Calculated properties

Formula & Space group & observed & Theory & Remark & Volume per atom [Å^3/atom] \\
\hline
cadmium oxide & No. 87 & CdO (Fm-3m): volume = 12.95 Å³/atom (diffraction) & HSE06 hybrid DFT & - & 19.3 \\
ScZr4Co5 & P4/mmm & - & MACE-MPA-0 (machine-learned potential) & - & 16.1 \\
KNaO$_{2}$Tl$_{2}$ & No. 8 & - & GGA-PBEsol & - & 21.5 \\
Sb$_{4}$Ti & No. 65 & - & GGA-PBEsol & - & 25.9 \\
La$_{4}$PtSSeTe & No. 74 & - & PET-MAD-S 1.6 (machine-learned potential) & - & 29.2 \\
C$_{2}$LuMn$_{2}$ & No. 70 & - & r2SCAN meta-GGA & - & 11.0 \\
CoFeGa & No. 107 & - & r2SCAN meta-GGA & doubtful & 12.2 \\
Co$_{2}$Cu$_{3}$Ti$_{3}$ & No. 189 & - & r2SCAN+rVV10 & - & 13.1 \\